Computed values

According to DFT (LDA), the Cu_Si defect (10-fold site) in CoNiSi4 in R-3m (1 in every 16 substituted) has a DOS near EF (about ±0.4 eV) of 0.318 states/eV per atom. According to DFT-PBEsol, the MoNTa(100) surface in P4/nmm (6.1 Å thick layer) has a work function φ of 3.9 eV. At the MACE-MPA-0 (machine-learned potential) level, the (001) surface of Ni3Al4 in C2/m (6.2 Å film) shows a surface energy σ of 1.9 J m⁻². At the DFT-PBE level, P substituting for O (site 3 of 3) in Ta2O5 in Cmmm (10% P) shows a M_tot per cell of 1 Bohr magnetons and a maximum site-projected spin moment of 0.430 Bohr magnetons. According to DFT (r2SCAN), Mo substituting for Hf (site 2 of 2) in Hf3TiN4 in P-1 (under +1.5% of biaxial strain in the (010) plane ({110} on the underlying cubic axes), 1 in 12) has a DOS near EF (about ±0.4 eV) of 0.372 states/eV per atom. According to SCAN, Br6Cs2MgTi in P-3m1 (remark: doubtful) has a DOS near EF (about ±0.4 eV) of 0.294 states/eV per atom and a spin polarisation of the electronic states near the Fermi level of 100 %. At the DFT-PBE level, the Ni_Rh defect in B2 AlRh (1 in every 16 substituted) shows a DOS near EF (about ±0.4 eV) of 0.357 states/eV per atom. At the DFT-PBE level, the (0001) surface of Fe2S3 in R-3c (7.0 Å film) (remark: doubtful) shows a calculated bandgap of 0.0 eV. At the DFT (r2SCAN) level, Be3Cd2Mg3S8 in Cmm2 shows a formation enthalpy of -1.2 eV per atom. At the revTPSS level, alpha-MoTe2 shows a calculated width of the largest electronic gap close to EF of 0.705 eV and a calculated gap between the highest occupied and lowest unoccupied levels of 0.705 eV. In experiments on it, the band gap is 1.0 eV (2H). According to PET-OMAD-S (machine-learned potential), the (10-10) surface of Sr2MgH6 in P-3m1 (4.7 Å film) has a surface energy σ of 0.8 J m⁻². According to DFT-PBE, the orthorhombic LaO4Ta(010) surface (22.5 Å thick layer) has a surface energy σ of 0.7 J m⁻².